Computed values

crystal	symmetry	case	method	remark	result	experiment
Rb2AuBi	Cmcm	Pt substituting for Au, 1 in 8	BEEF-vdW	-	total spin magnetic moment of the cell 0.993 μB; highest spin magnetic moment among all atomic sites 0.239 μB	-
Cu3Nb2O8	P-1	-	vdW-DF2	not the ground state; doubtful	theoretical largest E_g near the Fermi energy 1.550 eV	Cu3Nb2O8 (P-1): band gap 2.5 eV (film, 145 nm, 295 K, UV-vis absorption edge)